Simulation summary

- HfF2I2 (Cmmm), pressurized to 1 GPa: vdW-DF-C09 theoretical band-gap energy 1.2 eV
- MoVSeTe3 (P3m1): HSEsol theoretical band-gap energy 0.0 eV
- MgZn4O5 (I-4m2), -4.5% biaxial strain parallel to (100): LDA theoretical band-gap energy 0.9 eV; vs measured: Zn0.8Mg0.2O (alloy, wurtzite, P63mc): optical gap 3.75 eV (film, 300 K, nominal composition, Mg fraction 0.1725 by EDX, Tauc plot of absorption)
- In6P2As3Sb (P3m1), +3% biaxial strain parallel to (0001), zero out-of-plane strain: r²SCAN theoretical band-gap energy 0.0 eV
- strontium plumbate (SrPbO3) (Imma): PBE0@PBE theoretical band-gap energy 1.5 eV; vs measured: SrPbO3 (Pnma): band gap 1.76 eV (optical)
- Sn3GeSi2N8 (Imm2), sheared by +3.38% between the [001] and [010] axes: LDA theoretical band-gap energy 1.0 eV
- antiperovskite Sr3SnO: optB88-vdW theoretical band-gap energy 0.0 eV
- bismuth scandate (BiScO3) (R3c), keeping the BiFeO3 lattice: PBE theoretical band-gap energy 3.1 eV
- aluminium bromide (AlBr3), sheet: HSEsol theoretical band-gap energy 5.3 eV
- In2AlN3 (P63mc): r²SCAN theoretical band-gap energy 0.8 eV
- Ga5P3As2 (R3m): HSEsol theoretical band-gap energy 1.7 eV; vs measured: GaAs0.4P0.6 (alloy, F-43m): band gap 2.1 eV (300 K)
- rock-salt gallium(III) nitride: PBEsol theoretical band-gap energy 0.5 eV; vs measured: GaN (P63mc): band gap 3.39 eV (bulk)